AlN in Fm-3m, +1.2% shear strain between [001] and [110] by PBE+D3(BJ) -> computed Eg (direct) 5.569 eV; vs observed: AlN (F-43m): smallest direct gap 5.93 eV (film, spectroscopic ellipsometry)
Cl8 Hf1 Ti1 in P2, monoclinic, uniaxial strain ∥ [001]: +3% by HSE06 hybrid DFT -> computed band gap 3.62 eV
Bi2 Cl1 I2 N1 in P4̄m2, tetragonal by PBEsol+D3(BJ) (remark: doubtful: it includes the strain energy of another functional's geometry) -> formation energy per atom 0.12 eV atom⁻¹
F7 Ga1 Mn1 Tl2 in Imma, orthorhombic by r2SCAN meta-GGA -> magnetic moment per atom 0.00 μB/atom